DFT results

formula & symmetry & system & method & calculated band gap E$_{g}$ [eV] & measured \\
\hline
AlW$_{5}$ & P4/mmm, no. 123 & - & DFT-HSE06 & 0.00 & - \\
Ca$_{2}$SeF$_{2}$ & P$\bar{3}$m1, no. 164 & - & DFT-HSE06 & 3.82 & - \\
La2RhAu & Amm2 & - & DFT-HSE06 & 0.00 & - \\
TiY$_{3}$O & Pm$\bar{3}$m, no. 221 & lattice parameters set to Y$_{3}$ZrO values & PBEsol+DMFT & 0.00 & - \\
NaRb2TlI6 & R-3 & - & DFT-HSE06 & 1.23 & - \\
Sn$_{2}$HfSSe$_{5}$ & P3m1, no. 156 & - & HSE06+D3(BJ) & 1.27 & - \\
PdFe$_{4}$Cr & F$\bar{4}$3m, no. 216 & - & DFT-HSE06 & 0.00 & - \\
gallium phosphide (GaP) & Pa$\bar{3}$, no. 205 & lattice parameters set to GaAs values & r2SCAN+SOC & 0.27 & unstrained GaP (phase not stated): band gap 2.24 eV (indirect, fundamental absorption edge) \\
Al$_{3}$AsSb$_{2}$ & P3m1, no. 156 & - & r2SCAN+SOC & 0.63 & - \\
GaTi$_{2}$N MAX phase & - & - & HISS & 0.00 & - \\
Zn$_{2}$CdCaS$_{4}$ & Amm2, no. 38 & uniaxially strained by -0.75% along [100] & DFT-HSE06 & 2.77 & - \\
Al4AsSb3 & P3m1 & +3% uniaxial strain along [0001] & DFT-HSE06 & 0.90 & - \\
Cd3Zn2Te5 & Imm2 & - & HSE12 & 1.99 & Zn0.40Cd0.60Te (alloy, F-43m): band gap 1.84 eV (film, 4.5 K, exciton photoluminescence plus binding energy) \\
Mo$_{3}$TiS$_{4}$Te$_{4}$ & P3m1, no. 156 & - & DFT-r2SCAN & 0.00 & - \\
W$_{3}$Ti$_{5}$ & P4/mmm, no. 123 & - & DFT-HSE06 & 0.00 & - \\
Br1 Cs2 I1 O1 Rb2 & I4mm & - & DFT-PBEsol & 1.16 & - \\